First-principles data

Task: estimate the PBEsol result for orthorhombic Zn3STe2 (Imm2, No. 44).
Answer: volume per atom 24.7 A^3/atom

Q: What does PET-MAD-S 1.6 (machine-learned potential) give for orthorhombic Sn3Si2C3 (Fmm2, No. 42) (in the unit cell of Ge3Si2C3) (remark: without LO-TO splitting)?
A: The ω_max(Γ) is 927 1/cm.

Task: estimate the PET-OMAD-S (machine-learned potential) result for GaAl3B2Sb6 (P3m1).
Answer: bulk elastic modulus 60 GPa

Q: What does SevenNet-0 (machine-learned potential) give for monoclinic Mg4Hg2Se2TeS3 (C2, No. 5)?
A: The GH is 14.09 GPa, the E_VRH is 38.20 GPa, the Poisson's ratio (Hill) is 0.355, the vL (polycrystal) is 3.748 km/s, the transverse sound velocity vt of the polycrystalline aggregate is 1.776 km/s and the Debye temperature ΘD from the average sound velocity is 197.7 K.

Task: estimate the PBEsol result for orthorhombic VRu3 (Pmm2, No. 25).
Answer: lowest optical phonon frequency at Γ (imaginary shown as negative) 120.2 1/cm

When ZnO (P63mc) is measured, the highest zone-centre phonon is 552 cm⁻¹ (the silent B1 mode, at 10 K, by inelastic neutron scattering, on a single crystal).
Task: estimate the r2SCAN result for rock-salt zinc oxide ([111] axis strained uniaxially by -1.5%) (remark: without LO-TO splitting).
Answer: ω_max(Γ) 248 1/cm

Q: What does HSE06+D3 give for alpha-KrF2 (I4/mmm) (at 8 GPa)?
A: The theoretical VBM–CBM gap is 4.92 eV.

Task: estimate the TASK result for cubic NaBaIrH6 (F-43m, No. 216).
Answer: theoretical direct band gap 4.528 eV